Relaxed structures from a DFT study of InGaZnO4 (R3m) with V on 11.1% of the In sites (1.4×10²¹ cm⁻³); crystal with Ga and Zn in separate layers, periodic array of neutral dopants, at the undoped r2SCAN lattice

They can include metastable forms, forms that only their symmetry keeps from distorting, and reference structures, such as a clean host or a free molecule. Many lattices were held, and may come from another functional.

A doped cell (9 Ga, 8 In, 36 O, 1 V and 9 Zn atoms, net moment 2 μB), relaxed in r2SCAN on the undoped crystal's lattice:
63
Lattice="-4.966 8.6013 0 9.932 0 0 4.966 -0.9557 -8.5883" pbc="T T T"
O 4.964 0.942 -8.04
O 8.277 0.941 -8.04
O 11.587 0.97 -8.039
O 3.303 3.832 -8.041
O 6.62 3.829 -8.036
O 9.938 3.831 -8.041
O 1.653 6.699 -8.018
O 4.943 6.697 -8.048
O 8.297 6.696 -8.047
Ga 11.587 0.95 -6.057
Ga 4.964 0.952 -6.063
Ga 8.278 0.952 -6.063
O 3.309 1.913 -6.07
O 6.621 1.912 -6.084
O 9.933 1.913 -6.071
Ga 3.308 3.829 -6.065
Ga 6.621 3.828 -6.061
Ga 9.934 3.829 -6.065
O 1.655 4.782 -6.073
O 4.965 4.791 -6.07
O 8.277 4.79 -6.07
Ga 1.654 6.692 -6.058
Ga 4.971 6.7 -6.058
Ga 8.27 6.701 -6.057
O 6.62 7.646 -6.148
O -0.007 7.644 -6.044
O 3.317 7.643 -6.044
O 1.655 0.865 -4.099
O 4.966 0.959 -4.101
O 8.276 0.96 -4.101
O -0.003 3.824 -4.11
O 3.313 3.824 -4.11
O 6.621 3.823 -4.104
O -1.747 6.739 -4.09
O 1.655 6.693 -4.103
O 5.057 6.739 -4.091
In 3.296 1.895 -3.051
In 9.945 1.896 -3.052
In -0.023 7.646 -3.05
In 3.333 7.647 -3.051
V 6.621 7.648 -3.056
In 6.621 1.912 -3.023
In 1.655 4.779 -3.043
In 4.977 4.802 -3.047
In 8.264 4.801 -3.048
O 3.205 -0.055 -2.033
O 10.035 -0.053 -2.032
O 6.622 -0.007 -1.98
O 1.656 2.863 -1.987
O 4.957 2.872 -1.985
O 8.286 2.873 -1.984
O -0.007 5.739 -1.992
O 3.317 5.739 -1.991
O 6.621 5.845 -2.022
Zn -1.673 8.593 -0.057
Zn 4.98 8.593 -0.056
Zn 6.62 0.003 -0.001
Zn 1.654 2.865 -0.011
Zn 4.964 2.871 -0.015
Zn 8.277 2.871 -0.014
Zn -0.005 5.743 -0.017
Zn 3.313 5.743 -0.018
Zn 6.62 5.756 -0.046

A doped cell at another concentration (4 Ga, 3 In, 16 O, 1 V and 4 Zn atoms, net moment 2 μB), relaxed in r2SCAN on the undoped crystal's lattice:
28
Lattice="-3.3106 5.7342 0 6.6213 0 0 0 -3.8228 -8.5883" pbc="T T T"
O -1.67 0.952 -8.05
O 0 -1.907 -8.008
O 3.311 -1.881 -8.05
O 1.671 0.953 -8.05
O 0 1.922 -6.15
Ga 0 -1.907 -6.051
Ga 3.311 -1.907 -6.054
Ga -1.648 0.965 -6.057
Ga 1.65 0.966 -6.056
O 1.661 -0.944 -6.036
O 4.962 -0.944 -6.035
O 3.312 1.908 -6.034
O -1.57 1.01 -4.086
O 1.571 1.011 -4.086
O 0 3.746 -4.087
O 3.311 3.826 -4.086
In 1.659 -0.945 -3.053
In 4.963 -0.945 -3.052
In 3.311 1.914 -3.055
V -0.001 1.922 -3.049
O 3.31 0.012 -1.996
O 0 0.098 -2.028
O -1.564 2.825 -2.031
O 1.565 2.825 -2.031
Zn 0.001 0.018 -0.055
Zn -1.643 2.867 -0.054
Zn 1.643 2.867 -0.054
Zn 3.311 0.01 -0.004
